Benchmark for α-ZrCr2

### Volume
| source | value | notes |
|---|---|---|
| revPBE | 15.37 Å³/atom | calculated |
| r²SCAN+D3 | 16.09 Å³/atom | calculated |
| GGA-PBE | 15.14 Å³/atom | calculated |
| PET-OMat-S (machine-learned potential) | 15.1 Å³/atom | calculated |
| GGA-PBEsol | 14.6 Å³/atom | calculated |
| PBE0 | 18.03 Å³/atom | calculated |
| r²SCAN+D4 | 16.38 Å³/atom | calculated |
| HSE06+D3 | 17.27 Å³/atom | calculated |
| HSE | 14.69 Å³/atom | calculated |
| DFT-LDA | 14.18 Å³/atom | calculated |
| r²SCAN | 14.97 Å³/atom | calculated |
| r²SCAN, at 300 K with vibrations | 16.94 Å³/atom | calculated |
| BEEF-vdW | 15.21 Å³/atom | calculated |
| MACE-MPA-0 (machine-learned potential) | 15.36 Å³/atom | calculated |
| lab | 15.65 Å³/atom | diffraction |

### Thermal expansion at 300 K
| source | value | notes |
|---|---|---|
| PET-OMAD-S (machine-learned potential) | 8.48 10⁻⁶/K | calculated |
| r²SCAN | 6.401 10⁻⁶/K | calculated |
| GGA-PBEsol | 6.149 10⁻⁶/K | calculated |
| lab | 10.3 10⁻⁶/K | 298 to 1073 K, high-temperature X-ray diffraction |

### Bulk modulus
| source | value | notes |
|---|---|---|
| r²SCAN | 192.2 GPa | calculated |
| rev-vdW-DF2 | 187 GPa | calculated |
| B3LYP | 84.1 GPa | calculated |
| OFR2 | 195 GPa | calculated |
| LAK | 81.9 GPa | calculated |
| DFT-LDA | 205 GPa | calculated |
| GGA-PBEsol | 194 GPa | calculated |
| GGA-PBE | 180 GPa | calculated |
| r²SCAN+D3 | 72.9 GPa | calculated |
| vdW-DF3-opt2 | 189 GPa | calculated |
| rVV10 | 181 GPa | calculated |
| vdW-DF2 | 165 GPa | calculated |
| BLYP | 168 GPa | calculated |
| optB88-vdW | 184 GPa | calculated |
| lab | 162 GPa | C15 |